DFT results

r2SCAN gives neutral Cu at an interstitial site in InAlP2 (space group Pmm2, #25) (24-atom supercell) a computed largest spacing between adjacent energy levels near the Fermi level of 1.109 eV and a computed HOMO-LUMO gap of 0.000 eV. Measurements on In0.5Al0.5P (zincblende random alloy, F-43m) find a smallest direct gap of 2.6 eV (film, low-temperature optical absorption).
PBEsol gives Pb substituting for Si (site 1 of 2) in 4H-SiC (1-in-36 replacement) a computed largest spacing between adjacent energy levels near the Fermi level of 1.990 eV and a computed HOMO-LUMO gap of 1.990 eV. In experiments on undoped SiC (4H, P63mc), the band gap is 3.2 eV (indirect).
DD-RSH-CAM predicts that Mg2SeTe (space group Cm, #8) has a computed largest spacing between adjacent energy levels near the Fermi level of 3.572 eV and a computed HOMO-LUMO gap of 3.572 eV.
r2SCAN gives neutral Te on the Se site in Al2TeSe4 (space group I4/m, #87) (28-atom supercell) a computed largest spacing between adjacent energy levels near the Fermi level of 1.616 eV and a computed HOMO-LUMO gap of 1.616 eV.
TASK predicts that Fe substituting for Ga in beta-GaS (space group P63/mmc, #194) (1-in-16 replacement) has a computed largest spacing between adjacent energy levels near the Fermi level of 1.060 eV and a computed HOMO-LUMO gap of 0.563 eV. When undoped GaS (P63/mmc) is measured, the band gap is 2.5 eV.
OFR2 gives Hg substituting for Ga (site 3 of 6) in Ga6TeSe2S3 (space group P3m1, #156) (1-in-18 replacement) a computed largest spacing between adjacent energy levels near the Fermi level of 0.492 eV and a computed HOMO-LUMO gap of 0.000 eV.
HSE06 gives neutral P on the As site (site 3 of 5) in In2Al5P2As5 (space group Cm, #8) (42-atom supercell) a computed largest spacing between adjacent energy levels near the Fermi level of 1.696 eV and a computed HOMO-LUMO gap of 1.696 eV.
HSE06 predicts that Se substituting for I in layered antiperovskite Na4OI2 (1-in-10 replacement) has a computed largest spacing between adjacent energy levels near the Fermi level of 3.304 eV, a computed HOMO-LUMO gap of 0.000 eV, a net spin magnetic moment per cell of 1 μ_B and a maximum spin magnetic moment on a single atom of 0.283 μ_B.
RS-DDH predicts that InGa3N4 (space group R3m, #160) has a computed largest spacing between adjacent energy levels near the Fermi level of 1.653 eV and a computed HOMO-LUMO gap of 1.653 eV. In experiments on InGa3N4 (alloy, P63mc), the band gap is 2.55 eV (film, 105 nm, 295 K, optical transmission).
r²SCAN+SOC predicts that BaCaZnP2 (space group Cmc21) has a computed largest spacing between adjacent energy levels near the Fermi level of 0.897 eV and a computed HOMO-LUMO gap of 0.897 eV.
HSEsol predicts that Cr substituting for Ir in IrN2 (space group P21/c) (1 in 16) (remark: doubtful: the moment doesn't fit the electron count, so bands are partly filled on this k-mesh) has a computed largest spacing between adjacent energy levels near the Fermi level of 0.624 eV, a computed HOMO-LUMO gap of 0.000 eV, a net spin magnetic moment per cell of 2.498 μ_B and a maximum spin magnetic moment on a single atom of 2.695 μ_B.
r2SCAN gives Zn2V3O8 (space group C2/m, #12) (remark: doubtful: the cell isn't fully relaxed) a computed largest spacing between adjacent energy levels near the Fermi level of 1.211 eV and a computed HOMO-LUMO gap of 0.267 eV.
HSE06 gives NaAlPb2O6 (space group R3, #146) a computed largest spacing between adjacent energy levels near the Fermi level of 1.729 eV and a computed HOMO-LUMO gap of 1.729 eV.
LDA predicts that RaPdO2 (space group Cmcm, #63) has a computed largest spacing between adjacent energy levels near the Fermi level of 0.536 eV and a computed HOMO-LUMO gap of 0.536 eV.
PBEsol gives O substituting for S (site 3 of 5) in NaPS3 (space group P21/m) (1 in 24) a computed largest spacing between adjacent energy levels near the Fermi level of 1.931 eV and a computed HOMO-LUMO gap of 1.931 eV.
HSE06+D3 predicts that Ga18TeSe11S6 (space group P31m, #157) has a computed largest spacing between adjacent energy levels near the Fermi level of 1.883 eV and a computed HOMO-LUMO gap of 1.883 eV.
HSE06 predicts that In2GaP2Sb (space group Cm) has a computed largest spacing between adjacent energy levels near the Fermi level of 0.618 eV and a computed HOMO-LUMO gap of 0.618 eV.
HSE06 gives Ga3P2As (space group R3) a computed largest spacing between adjacent energy levels near the Fermi level of 1.908 eV and a computed HOMO-LUMO gap of 1.908 eV.
HSE06 predicts that Nb substituting for Zn in LiNbO3-type ZnSnO3 (space group R3c, #161) (1-in-8 replacement) has a computed largest spacing between adjacent energy levels near the Fermi level of 1.793 eV and a computed HOMO-LUMO gap of 0.000 eV. Measurements on undoped ZnSnO3 (R3c) find a band gap of 3.4 eV.
HSE06 gives W substituting for Al in AgAlO2 (space group P63/mmc, #194) (1-in-8 replacement) a computed largest spacing between adjacent energy levels near the Fermi level of 1.848 eV, a computed HOMO-LUMO gap of 0.081 eV, a net spin magnetic moment per cell of 2.999 μ_B and a maximum spin magnetic moment on a single atom of 2.020 μ_B. In experiments on AgAlO2 (Pna21), the optical gap is 2.8 eV (give or take 0.1, at an unstated temperature, by diffuse reflectance, on a powder).
TM gives F substituting for Cl (2-fold site) in RbCl3 (space group R-3m) (8.33% F) a computed largest spacing between adjacent energy levels near the Fermi level of 2.013 eV and a computed HOMO-LUMO gap of 1.938 eV.
HSE06 gives neutral Se on the Te site (site 1 of 3) in a sheet of InGa5Te3Se3 (36-atom supercell) a computed largest spacing between adjacent energy levels near the Fermi level of 2.441 eV and a computed HOMO-LUMO gap of 2.441 eV.
HSE06+D3(BJ) predicts that Cl substituting for S (next to 2 Hf and 1 Sn) in HfSnS4 (space group C2/m, #12) (1-in-24 replacement) has a computed largest spacing between adjacent energy levels near the Fermi level of 0.836 eV and a computed HOMO-LUMO gap of 0.000 eV.
r2SCAN gives Se substituting for Ga (site 2 of 2) in monoclinic Ga2S3 (space group Cc, #9) (Se doping level: 8.33%) a computed largest spacing between adjacent energy levels near the Fermi level of 1.270 eV and a computed HOMO-LUMO gap of 0.373 eV. Measurements on undoped Ga2S3 (monoclinic, Cc) find a band gap of 3.05 eV (single crystal, 300 K, thermoreflectance).